Computed values

crystal; symmetry; system; experiment; method; remark; bulk elastic modulus [GPa]
zinc blende cadmium selenide; -; -; CdSe (wurtzite, P63mc): bulk modulus 53 GPa; rev-vdW-DF2; -; 48
Ba2CoAgN; P4/mmm; -; -; GGA-PBEsol; -; 63
C12H10Cl2ZnN2O4; P-1; -; -; SevenNet-l3i5+D3(BJ) (machine-learned potential); -; 24
LiZn2AlSe4; I-4; -; -; PET-MAD-S 1.6 (machine-learned potential); -; 50
ZrIr2Pt; P4/mmm; -; -; r²SCAN; -; 277
RuCo5MoTa; P4/mmm, #123; -; -; MACE-MPA-0 (machine-learned potential); -; 243
IrLiSe2; P-3m1, #164; at 4 GPa; -; r²SCAN; -; 88
MnCrMo2; Fm-3m, #225; -; -; MACE-MPA-0 (machine-learned potential); -; 262
Sc4GeSe3; Cmmm, #65; -; -; r²SCAN; -; 83
Pb2SnS3; P-3m1, #164; -; -; GGA-PBEsol; -; 60
SrSiF; R-3m; -; -; GGA-PBEsol; -; 64
FeLuSi; Pnma, #62; -; -; PET-OMat-S (machine-learned potential); -; 122
Cu2Pd8Fe; C2/m, #12; -; -; MACE-MPA-0 (machine-learned potential); -; 155
Ga2CuAgO4; P-6m2; -; -; HSE; -; 162
Co5Rh4; I4/mmm, #139; -; -; PET-OMat-S (machine-learned potential); -; 108
ordered PbS0.25Te0.75; R3m, #160; -; -; GGA-PBEsol; -; 37
Al2La4O; I4/mmm, #139; -; -; MACE-MPA-0 (machine-learned potential); -; 50
Ga7N5P2; R3m, #160; -; -; PET-OMat-S (machine-learned potential); -; 121
BiBaAsO6; P312, #149; -; -; GGA-PBEsol; -; 91
GaV2S4; I4_1/amd, #141; -; -; PET-OMat-S (machine-learned potential); -; 89
Pd4Pt3Fe8Mn; P4mm, #99; -; -; GGA-PBEsol; -; 203
AlB2-type chromium diboride; -; -; bulk modulus 230 GPa (powder, high-pressure X-ray diffraction); GGA-PBEsol; -; 252
ScCuSe2; P3m1, #156; -; -; r²SCAN; -; 75
Hg5CdS5Se; P3m1, #156; -; -; PET-OMAD-S (machine-learned potential); -; 57
BiNaKRb; P6_3mc, #186; -; -; LDA; -; 15
In2Ag2MgSr; P-3m1, #164; -; -; GGA-PBEsol; -; 50
WYN3; R3c, #161; -; -; GGA-PBEsol; -; 200
NiCo3Mn4; Amm2, #38; -; -; GGA-PBEsol; -; 299
RuNaO3; R-3c, #167; -; -; SevenNet-l3i5 (machine-learned potential); not the ground state; 146
NaLiMoO4; I-4; -; -; PET-OMat-S (machine-learned potential); -; 29
cinnabar (mercury sulfide); -; -; bulk modulus 19.4 GPa (powder, high-pressure X-ray diffraction to 20 GPa); vdW-DF3-opt1; -; 25
C2H6N10S2; P-1, #2; -; -; rVV10; -; 24